Calculated properties

At the DFT-PBE level, GaPt4Mn2Sc (Cmmm, no. 65) shows a calculated band gap of 0.00 eV.
At the r²SCAN with spin-orbit coupling level, InCsI2 (Amm2, no. 38) shows a valley splitting energy at the top of the valence band with the r2SCAN meta-GGA of 138 meV.
At the DFT (r2SCAN) level, BeEuCaO3 (C2/m, no. 12) shows a density ρ of 5.29 g/cm³, an energy relative to competing phases of 113 meV atom⁻¹ and a cohesion energy of 5.73 eV atom⁻¹.
At the DFT (r2SCAN) level, thallium(I) tricyanomethanide (TlC4N3) (P-1, no. 2) shows a calculated Eg (direct) of 3.32 eV.
At the r²SCAN+rVV10 level, TcAg2Cl6 (R-3, no. 148) shows a largest site-resolved magnetic moment of 2.00 μ_B, a saturation magnetization of 0.00 T and a ferromagnetic stabilization energy relative to the lowest competing magnetic order of -16 meV per magnetic atom.
At the DFT (r2SCAN) level, KCoFeS2 (I-4m2) (no spin) shows a calculated band gap of 0.00 eV.
According to hybrid DFT (HSE06), Cu2SrSiS4 (I-42m, no. 121) has a calculated Eg (direct) of 2.54 eV. As measured, Cu2SrSiS4 (P31) has a smallest direct gap of 3.4 eV (powder, diffuse reflectance).
At the DFT-PBE level, double perovskite TaScCa2O6 shows a density ρ of 5.36 g/cm³, an energy relative to competing phases of -22 meV atom⁻¹ and a cohesion energy of 6.69 eV atom⁻¹.
According to DFT (r2SCAN), Y2Fe6Co9Al2 (R-3m) has a formation energy per atom of -0.15 eV atom⁻¹.
At the DFT-PBE level, tantalum(IV) selenide (TaSe2) (Imm2, no. 44) shows an average volume per atom of 21.8 Å3/atom. Experimentally, TaSe2 (P63/mmc) has a volume of 21.75 Å³/atom (diffraction).
At the DFT-PBEsol level, Ga2VTi5 (Fmmm, no. 69) shows a magnetic moment of 0.00 Bohr magnetons per atom.
According to r²SCANh, MgSrH4 (Cmc2_1, no. 36) has a calculated band gap of 3.81 eV.